First-principles data

| compound | symmetry | system | method | remark | result | experimental value |
|---|---|---|---|---|---|---|
| trigonal TiSn2S3Se3 | P3m1 | - | rev-vdW-DF2 | - | volume 23.3 Å³/atom | - |
| rhombohedral potassium niobium oxide | - | - | GW (G0W0 from PBE) | - | theoretical band gap 3.83 eV | - |
| orthorhombic ordered Ga0.25Al0.75As | Amm2 | (100) plane strained biaxially by +2.4%, remaining dimensions unchanged | GLLB-SC | - | theoretical band gap 1.55 eV | unstrained Ga0.25Al0.75As (alloy, F-43m): band gap = 2.0 eV (300 K, indirect, Schottky barrier photoresponse) |
| rhombohedral Zn2AsBr | R3m | sheared by +0.75% between the [0001] and [1-100] axes | DFT (LDA) | - | lowest optical phonon at the zone centre (negative if imaginary) 39.83 cm⁻¹ | - |
| orthorhombic GeSiC | Imm2 | - | DFT-r2SCAN | - | theoretical band gap 0.00 eV | - |
| monoclinic W3AlMo2N6 (tungsten aluminum molybdenum nitride) | Cm | sheared by +2.25% between the [001] and [010] axes | PET-MAD-S 1.6 (machine-learned potential) | - | energy relative to the unstrained cell 2.986 meV/atom; shear stress 4.301 GPa | - |
| monoclinic Ga7As3Sb4 | Cm | - | PET-OMAD-S (machine-learned potential) | - | formation energy -0.19 eV/atom | - |
| SrCaSn2O6 | Fm-3m | - | DFT-r2SCAN | - | theoretical band gap 2.35 eV | - |
| monoclinic ordered Ge0.5Sn2.5N4 | Pm | - | SevenNet-0 (machine-learned potential) | - | volume 16.6 Å³/atom | - |
| C15 Au2Bi | - | pressurized to 1 GPa | PET-OMAD-S (machine-learned potential) | - | volume 20.6 Å³/atom | Au2Bi (Fd-3m) at ambient pressure: volume = 20.87 Å³/atom (diffraction) |
| trigonal WVSe3Te | P3m1 | at the lattice parameters of WMoSe3Te | rev-vdW-DF2 | - | density of states within about 0.4 eV of the Fermi level 0.358 states/eV per atom; spin polarisation near the Fermi level -22.47 %; largest spin moment on one atom 0.883 μB | - |
| HfZr3O8 | Pmmm | - | GW (G0W0 from PBE) | - | theoretical band gap 4.82 eV | - |
| hexagonal LaNi3B2 (lanthanum nickel boride) | P6/mmm | - | DFT (LDA) | - | density of states within about 0.2 eV of the Fermi level 0.739 states/eV per atom | - |
| orthorhombic WHfO4 (tungsten hafnium oxide) | Cmmm | ε_biax = +2.4% in the (001) plane | DFT-PBE | - | longest distance from W to its first shell of neighbours 2.078 Å; strain normal to the (001) plane -2.578 % | - |
| NaCl-type lanthanum antimonide | - | - | PET-MAD-S 1.6 (machine-learned potential) | - | shear modulus (Hill average) 29.90 GPa; Young's modulus (Hill average) 73.95 GPa; elastic constant C11 116.0 GPa; elastic constant C12 12.21 GPa; elastic constant C44 20.31 GPa | - |
| rhombohedral LaPt2Si (lanthanum platinum silicide) | R-3m | - | SCAN | doubtful: it includes the strain energy of another functional's geometry | formation energy -1.24 eV/atom | - |
| monoclinic FeCo2 intermetallic | C2/m | (001) plane strained biaxially by +3%, remaining dimensions unchanged | DFT-PBEsol | - | mean distance to the nearest neighbour 2.450 Å; shortest distance from Fe to its first shell of neighbours 2.474 Å; longest distance from Fe to its first shell of neighbours 2.633 Å | - |
| Fe3Co2Ni7 | Amm2 | +2% uniaxial strain along [001] | MACE-MPA-0 (machine-learned potential) | - | volume 11.3 Å³/atom | - |
| trigonal YScFe2O6 (yttrium scandium iron oxide) | P-3m1 | - | MACE-MPA-0 (machine-learned potential) | - | bulk modulus 147 GPa | - |
| orthorhombic Ru3NiSi8 (ruthenium nickel silicide) | Cmmm | - | revPBE | doubtful: it relaxed to a cell whose proportions differ from the given one's by over 8% | volume 14.9 Å³/atom | - |
| NiAs-type NiBi | P63/mmc | - | DFT (LDA) | without LO-TO splitting | highest zone-center phonon 227 cm-1 | - |
| rhombohedral RbNbN2 (rubidium niobium nitride) | R-3m | - | PET-OMat-S (machine-learned potential) | - | formation energy -0.56 eV/atom | - |
| monoclinic ZrWMo2N4 (zirconium tungsten molybdenum nitride) | P2/m | uniaxial [010] strain of -1.5% | DFT-r2SCAN | - | longest distance from Mo to its first shell of neighbours 2.226 Å; mean transverse strain 0.402 % | - |
| Ba2CuO2Br | R-3m | - | DFT-PBEsol | - | theoretical band gap 2.23 eV | - |